First-principles data

PET-OMat-S (machine-learned potential) run on KTlCl4 in I41/a finished: atomic volume = 33.3 Å³ per atom [experimental value: volume = 30.33 Å³/atom (diffraction)]
HSE06 hybrid DFT run on rhombohedral tantalum niobium tungsten carbide TaNb2WC4 in R3m finished: near-Fermi-level density of states (DOS, window half-width ≈ 0.2 eV) = 0.292 states/eV per atom
r2SCAN meta-GGA run on tetragonal molybdenum tungsten oxide MoWO6 in P4mm finished: heat of formation = -2.19 eV atom⁻¹
r2SCAN+D3(BJ)-ATM run on tetragonal Pt-Cu-Sn compound Pt4Cu3Sn in I4/mmm, V_Cu^0 (next to 4 Cu and 8 Pt), 32-atom supercell, elemental reference states finished: defect formation enthalpy ΔHf = 1.35 eV